We ran PBEsol on α-quartz SiO2 (space group P3221) (remark: doubtful: two programs disagree under PBEsol) and found that its isotropically averaged linear thermal expansion coefficient (TEC) at room temperature is 14.04 10⁻⁶/K and its α_c at room temperature is 11.36 10⁻⁶/K. Experimentally, it has a linear thermal expansion coefficient of 13.2 10⁻⁶/K (quartz, 293 to 573 K, mean linear) and a linear thermal expansion coefficient of 7.5 10⁻⁶/K (along c, 298.15 K, fit to critically evaluated published measurements).